Calculated properties

Al$_2$Se$_2$ClBr [Cm, no. 8] by HSE06+D3 -> calculated band-gap energy 4.35 eV
VMo$_2$ [I4/mmm, no. 139] by rev-vdW-DF2 -> calculated band-gap energy 0.00 eV
GaAl$_6$N$_3$As$_4$ [R3m, no. 160], cell parameters taken from GaAl$_6$N$_3$P$_4$ by HISS -> calculated band-gap energy 0.00 eV
orthorhombic BeSiN$_2$ [Pna2$_1$, no. 33], -0.8% (001) biaxial strain by evGW0@r2SCAN -> calculated band-gap energy 6.96 eV
chalcopyrite ZnSiP2 [I-42d], -1% uniaxial strain along [110] by vdW-DF2 -> calculated band-gap energy 1.71 eV [observed: unstrained ZnSiP2 (chalcopyrite, I-42d): band gap = 2.17 eV]
ZrTiS6 [Pm], +5.4% shear strain between [010] and [001] by r2SCAN+D3(BJ)-ATM -> calculated band-gap energy 0.86 eV
Cu$_2$ThSb$_2$ [P$\bar{3}$m1, no. 164] by HSE06 hybrid DFT -> calculated band-gap energy 0.00 eV
Sr$_2$CuCoSi$_2$ [P$\bar{4}$m2, no. 115] by HSE12s -> calculated band-gap energy 0.00 eV
Sc6AlSn [P4/mmm] by BEEF-vdW -> calculated band-gap energy 0.00 eV
K3Ag3P2 [R-3m] by GAM -> calculated band-gap energy 1.48 eV
SiGe [P$\bar{6}$m2, no. 187], +3.6% [0001]/[11$\bar{2}$0] shear strain by HSE06 hybrid DFT -> calculated band-gap energy 0.84 eV [observed: Si0.5Ge0.5 (alloy, amorphous): optical gap = 1.43 eV (film, hydrogenated a-Si,Ge:H, about 50 at.% Ge, magnetron sputtered, Tauc plot)]
MgGa$_5$O$_8$ [F$\bar{4}$3m, no. 216] by r2SCAN+D4 -> calculated band-gap energy 0.00 eV
Cd3Zn3S2Se4 [P3m1], -1.6% uniaxial strain along [1-100] by HSE06 hybrid DFT -> calculated band-gap energy 1.72 eV
La4SnP [P4/mmm] by MS2 -> calculated band-gap energy 0.00 eV
ScZrN2 [P4/mmm] by HISS -> calculated band-gap energy 0.00 eV
Mg$_3$Cd$_3$Se$_2$Te$_4$ [P3m1, no. 156] by DD-RSH-CAM -> calculated band-gap energy 2.15 eV
HfZr3C2N2 [Pmmm] by r2SCAN meta-GGA -> calculated band-gap energy 0.00 eV
LaPdZn$_2$Si [I4mm, no. 107] by r2SCAN meta-GGA -> calculated band-gap energy 0.00 eV
SrMg2Ti2O7 [Imm2], at 4 GPa by DD-r2SCANH+SOC -> calculated band-gap energy 4.43 eV
RbIn$_2$TlSe$_4$ [P$\bar{6}$m2, no. 187] by revPBE0 -> calculated band-gap energy 1.99 eV
LaNi$_2$P$_2$ [I4/mmm, no. 139], -1% (001) biaxial strain by HSEsol+SOC -> calculated band-gap energy 0.00 eV [observed: unstrained LaNi2P2 (I4/mmm): band gap = 0 eV (a metal, no gap)]
In3AlAs2Sb2 [Pmm2] by SCAN0 -> calculated band-gap energy 1.30 eV
CrC$_4$ [Pnnm, no. 58], cell parameters taken from CrB$_4$ by SCAN+rVV10 -> calculated band-gap energy 0.00 eV
LaLiO$_2$ [R$\bar{3}$m, no. 166] by rSCAN -> calculated band-gap energy 3.49 eV